DFT results

r²SCAN+D3(BJ) gives CsLaIn2I6 (cesium lanthanum indium iodide) (R3, rhombohedral) (biaxially strained by -0.8% in the (0001) plane) a theoretical E_gap of 2.34 eV.
rVV10 predicts that Sn2TiSe6 (tin titanium selenide) (C2/m, monoclinic) has a theoretical E_gap of 0.00 eV.
PBEsol gives intermetallic NbTaAl10 (P312, trigonal) a theoretical E_gap of 0.00 eV.
DSH+SOC predicts that HZO (Pc, monoclinic) ((001) biaxial strain, ε∥ = +1%, ε⊥ = 0) has a theoretical E_gap of 6.51 eV.
In experiments on unstrained Ba2Bi3 (Immm), the band gap is 0 eV (a metal, no gap). LDA gives intermetallic Ba2Bi3 (Immm, orthorhombic) (biaxially strained by +2% in the (001) plane) a theoretical E_gap of 0.00 eV.
PBEsol gives LiCu2Si (lithium copper silicide) (Fm-3m, cubic) (at 20 gigapascals) a theoretical E_gap of 0.00 eV.
When RuSi (P213) is measured, the band gap is 0.31 eV (activated resistivity). HSE06 gives B20 ruthenium monosilicide a theoretical E_gap of 0.67 eV.
HSE12s gives matlockite-type BaFCl ([001]–[110] shear strain: +1.2%) a theoretical E_gap of 6.95 eV.